First-principles data

- CsCl-type PdAl, neutral Pd-on-Al antisite, Al-rich limit, 32-atom supercell: AM05 (remark: doubtful: it includes the strain energy of another functional's geometry) defect formation energy 2.49 eV
- Tl2NiSnTe4 in I-42m, (100) surface, 12.5 Å film: PBEsol mean density of states in a window of roughly ±0.2 eV centred on EF 0.791 states/eV per atom, maximum local spin moment 0.705 μ_B
- TiMoC in P3m1, (11-20) surface, 7.5 Å film: PBEsol nearest-neighbor distance averaged over all atoms 2.043 Å, film thickness (nucleus to nucleus) 5.927 Å, shortest interatomic distance 1.981 Å
- Ti2SSe3 in P3m1: PBE+D3(BJ) lattice constant a 3.446 Å, unit-cell parameter c 11.59 Å
- PtNiSi in F-43m, (110) surface, 9.8 Å film: SevenNet-l3i5 (machine-learned potential) surface formation energy 1.30 J/m2
- Ga2AlInO6 in R3: MACE-MPA-0+D3(BJ) (machine-learned potential) shear modulus (VRH average) 87.39 GPa, Young's modulus (Voigt–Reuss–Hill average) 228.4 GPa, elastic stiffness constant C11 347.8 GPa, elastic stiffness constant C12 159.9 GPa, elastic stiffness constant C13 118.2 GPa, elastic stiffness constant C33 297.3 GPa
- chromatite (calcium chromate), (110)-oriented surface, thickness t = 5.2 Å: B3LYP (remark: doubtful) calculated Eg (direct) 4.292 eV
- BaC2N2S2 in C2/c: r2SCAN lattice constant a 10.44 Å, b lattice parameter 6.832 Å, unit-cell parameter c 8.523 Å; vs measured: a = 10.188, b = 6.872, c = 8.522 Å (diffraction, on the paper's own axes)
- ZrHfSe4 in C2/m: LDA (remark: doubtful: the gap is so narrow that the bands may be crossed or inverted) calculated Eg (direct) 0.028 eV
- PdNiSi4 in R-3m, neutral Pd interstitial, 24-atom cell: PBEsol mean density of states in a window of roughly ±0.4 eV centred on EF 0.349 states/eV per atom
- Nb4C3(11-20) in R3m, thickness t = 7.8 Å: PBEsol surface formation energy 3.46 J/m2
- Ga2Al6Te3Se5 in Pm: LDA (remark: doubtful) average electron effective mass 0.22 m₀